Computed values

Formula	Symmetry	Case	Method	Remark	Result	observed
rhombohedral Ca₈ZnCuO₁₀	R3̄m, No. 166	-	PBE	-	volume per atom 13.2 Å³ per atom	-
trigonal potassium germanium fluoride	-	uniaxial strain ∥ [0001]: +0.75%	PBEsol	-	lattice constant a 5.622 Å; lattice parameter c 4.680 Å; D_calc 3.433 g/cm³; average nearest-neighbor distance 2.046 Å; minimum first-shell coordination distance d_min of Ge 1.820 Å; maximum first-shell bond length around germanium 1.820 Å	unstrained K2GeF6 (P-3m1): a = 5.62, c = 4.65 Å (Debye-Scherrer X-ray powder diffraction), density = 3.32 g/cm³
stannous sulfide	-	free-standing 2D crystal	PBEsol	-	average nearest-neighbor distance 2.557 Å; thickness between the outermost atoms 2.833 Å; lattice constant a 4.042 Å; average Sn-site bond length (3 nearest neighbors) 2.704 Å	-
SnSiO4	I41md	-	PBEsol	-	elastic constant C13 156.4 GPa; elastic constant C33 569.8 GPa; elastic constant C44 98.14 GPa; isotropic Poisson ratio (VRH) 0.307; longitudinal wave velocity of the polycrystalline aggregate 7.688 km/s; speed of sound (shear waves, polycrystal) 4.054 km/s	-
monoclinic Mg₅ZnO₆	C2/m, No. 12	shear strain of +3% between the [001] and [010] directions	PBEsol+U	-	strain energy 2.397 meV atom⁻¹; shear component of the stress tensor 2.753 GPa	-
orthorhombic GaB₇N₇P	Imm2, No. 44	-	PBE+D3(BJ)	-	D_calc 2.722 g/cm³; average nearest-neighbor distance 1.521 Å; lattice constant a 2.632 Å; cell length b 26.34 Å; lattice parameter c 4.830 Å; mean radius of the first coordination shell around the gallium site 1.610 Å	-
SnSb₂Te₄	-	free-standing 2D crystal	rSCAN	-	IP 4.90 eV	-
Co2AgCu	P-6m2	-	optB88-vdW	-	net magnetization 0.82 Bohr magnetons per atom	-
FeSi-type ruthenium monosilicide	-	-	PBEsol	-	volume per atom 12.9 Å³ per atom	-
AuTe2I	Pmma	-	SCAN	doubtful	electronic density of states near the Fermi level (within about 0.2 eV) 0.075 states/eV per atom	-
Mn2TeSe	P3m1	spins ferromagnetic	TPSS	-	net magnetization 2.48 Bohr magnetons per atom	-
orthorhombic Pb₂SnSSe₂	Immm, No. 71	uniaxial strain ∥ [100]: +1.5%	PBEsol	-	maximum first-shell bond length around selenium 3.072 Å; average lateral strain -0.477 %	-
PbSnI₆	-	free-standing 2D crystal, biaxially strained in plane by +1.2%	PBEsol	-	average nearest-neighbor distance 2.915 Å; thickness between the outermost atoms 3.410 Å; minimum first-shell coordination distance d_min of Sn 2.874 Å; maximum first-shell bond length around tin 2.879 Å	-
rhombohedral Al₂PSb	R3m, No. 160	under biaxial strain of -1.6% in the (112̄0) plane	PBEsol	-	wavenumber of the lowest-lying optical phonon at the Brillouin zone centre (negative if imaginary) 63.12 cm⁻¹	-
trigonal chromium diselenide	P3̄m1, No. 164	uniaxial strain ∥ [112̄0]: +3%	PBEsol	-	electronic density of states near the Fermi level (within about 0.2 eV) 0.623 states/eV per atom; average electron speed at the Fermi level 3.592 10⁵ m/s; spin polarisation in the vicinity of the Fermi level 66.18 %; largest local magnetic moment (spin contribution) 2.499 μB	-
orthorhombic MnFeCo₂	Imm2, No. 44	-	LDA	-	net magnetization 2.24 Bohr magnetons per atom	-